Calculated properties

[PET-OMAD-S (machine-learned potential)] c-BN: Vickers hardness (empirical model) = 50.90 GPa, longitudinal sound speed in the polycrystalline material = 15.20 km/s, aggregate shear-wave velocity VS = 9.788 km/s, θD from elastic constants = 1775 K; vs experiment: Vickers hardness 5000 kgf/mm² (cubic, rounded value), longitudinal speed of sound 16420 m/s, or 16.42 km/s (zincblende, orientational average, from measured elastic moduli), transverse speed of sound 11200 m/s (zinc blende, orientational average, inelastic X-ray scattering), Debye temperature 1730 K (cubic, zinc blende)
[SevenNet-0 (machine-learned potential)] zinc-blende InN: Vickers hardness (empirical model) = 7.402 GPa, longitudinal sound speed in the polycrystalline material = 5.234 km/s, aggregate shear-wave velocity VS = 2.723 km/s, θD from elastic constants = 358.7 K; vs experiment: InN (P63mc): Vickers hardness 11.2 GPa; InN (wurtzite, P63mc): Debye temperature 660 K (calorimetric, calorimetry)
[GGA-PBEsol] luzonite-type InGa3P4: Vickers hardness (empirical model) = 6.947 GPa, longitudinal sound speed in the polycrystalline material = 5.685 km/s, aggregate shear-wave velocity VS = 3.249 km/s, θD from elastic constants = 387.6 K
[GGA-PBEsol] InSb-I: Vickers hardness (empirical model) = 3.122 GPa, longitudinal sound speed in the polycrystalline material = 3.518 km/s, aggregate shear-wave velocity VS = 1.910 km/s, θD from elastic constants = 194.6 K; vs experiment: Knoop hardness 2.16 GPa, longitudinal speed of sound 3.8 km/s, transverse speed of sound 1.91 km/s (293 K), Debye temperature 200 K (zincblende, 0 K)
[PET-OMAD-S (machine-learned potential)] diamond-cubic Ge: Vickers hardness (empirical model) = 5.956 GPa, longitudinal sound speed in the polycrystalline material = 4.681 km/s, aggregate shear-wave velocity VS = 2.731 km/s, θD from elastic constants = 318.0 K; vs experiment: microindentation hardness 7.644 GPa, longitudinal speed of sound 5.5 km/s (single crystal), transverse speed of sound 3.207 km/s (cubic, 0 K), Debye temperature 374 K (pure)
[GGA-PBEsol] B8P7N (P3m1): Vickers hardness (empirical model) = 25.74 GPa, longitudinal sound speed in the polycrystalline material = 11.58 km/s, aggregate shear-wave velocity VS = 7.473 km/s, θD from elastic constants = 1105 K
[GGA-PBE] B4PN3 (P-43m): Vickers hardness (empirical model) = 39.45 GPa, longitudinal sound speed in the polycrystalline material = 13.85 km/s, aggregate shear-wave velocity VS = 8.948 km/s, θD from elastic constants = 1501 K
[GGA-PBEsol] zinc-blende GaSb (F-43m): Vickers hardness (empirical model) = 4.649 GPa, longitudinal sound speed in the polycrystalline material = 4.080 km/s, aggregate shear-wave velocity VS = 2.351 km/s, θD from elastic constants = 254.3 K; vs experiment: microindentation hardness 4.48 GPa, longitudinal speed of sound 4.26 km/s (298 K), transverse speed of sound 2.52 km/s, Debye temperature 265 K
[GGA-PBEsol] In3GaSb4 (P-43m): Vickers hardness (empirical model) = 3.370 GPa, longitudinal sound speed in the polycrystalline material = 3.632 km/s, aggregate shear-wave velocity VS = 1.986 km/s, θD from elastic constants = 205.4 K
[GGA-PBEsol] B3P2N (Imm2): Vickers hardness (empirical model) = 28.68 GPa, longitudinal sound speed in the polycrystalline material = 12.09 km/s, aggregate shear-wave velocity VS = 7.762 km/s, θD from elastic constants = 1198 K
[GGA-PBEsol] Sn7Si (P-43m): Vickers hardness (empirical model) = 3.660 GPa, longitudinal sound speed in the polycrystalline material = 3.784 km/s, aggregate shear-wave velocity VS = 2.111 km/s, θD from elastic constants = 218.6 K
[GGA-PBEsol] Al3P2N (Cmc21): Vickers hardness (empirical model) = 8.548 GPa, longitudinal sound speed in the polycrystalline material = 8.450 km/s, aggregate shear-wave velocity VS = 4.613 km/s, θD from elastic constants = 603.8 K